Calculated properties

Formula	Symmetry	Case	experimental value	Functional	Remark	Result
Ba3CoNb2O9	P-3m1	-	saturation moment per atom 0.1 μB (powder, in a saturating field, 0.5 K, SQUID magnetometry)	GAM	-	net magnetic moment 0.20 μB/atom
HfNb3Co8Cu4	Pm-3m	on the lattice of HfNb3Co8Al4	-	PBEsol+DMFT	-	theoretical band gap 0.00 eV
Co5Pd3	R3m	spin-paired calculation	-	DFT-LDA	-	density of states within about 0.2 eV of the Fermi level 2.579 states/eV per atom
HfCr3Al2C2	P3m1	-	-	PET-OMat-S (machine-learned potential)	-	formation energy -0.27 eV/atom
CaNb2O5	Pmmn	-	-	r²SCAN	-	formation energy -2.89 eV/atom
Hf4Ag3PdCu4	Pmm2	-	-	r²SCAN	-	volume 16.5 Å³/atom
Pb3Hg2Te5	R-3m	-	-	AM05	-	density of states within about 0.2 eV of the Fermi level 0.253 states/eV per atom
RbKSc2P2O	I4mm	-	-	r²SCAN	-	lattice constant a 4.329 Å; lattice constant c 17.10 Å; density 3.031 g/cm³; mean distance to the nearest neighbour 2.592 Å
In2Ga3As5	Cm	-	-	HSE	-	formation energy -0.42 eV/atom
ordered Hf0.8Zr0.2Ir	P4/mmm	-	-	optB88-vdW	-	density of states within about 0.2 eV of the Fermi level 0.773 states/eV per atom
Lu2SbTe	Fd-3m	-	-	PET-MAD-S 1.6 (machine-learned potential)	-	longitudinal speed of sound in a polycrystal 3.564 km/s; transverse speed of sound in a polycrystal 2.009 km/s; elastic Debye temperature 221.0 K
ordered TiTa0.5Nb0.5Co2Al2	Cm	+1.5% equibiaxial strain in (001)	-	mBEEF	-	density of states within about 0.4 eV of the Fermi level 0.682 states/eV per atom
Zr6GeSb	Pm-3	-	-	r²SCAN	-	volume 21.3 Å³/atom
MoRuIrO6	P-3m1	33% unlike-species pairs, P-3m1 ordering	-	DFT-LDA	not the ground state	density of states within about 0.4 eV of the Fermi level 0.412 states/eV per atom; spin polarisation near the Fermi level -19.41 %; largest spin moment on one atom 1.444 μB
SnCdSeTe	Pmmm	at 2 GPa	-	GGA-PBEsol	-	density of states within about 0.2 eV of the Fermi level 0.216 states/eV per atom
Ni3Pt5Si4	I-42m	42% unlike-species pairs, I-42m ordering	-	LAK	doubtful: it includes the strain energy of another functional's geometry	formation energy -0.58 eV/atom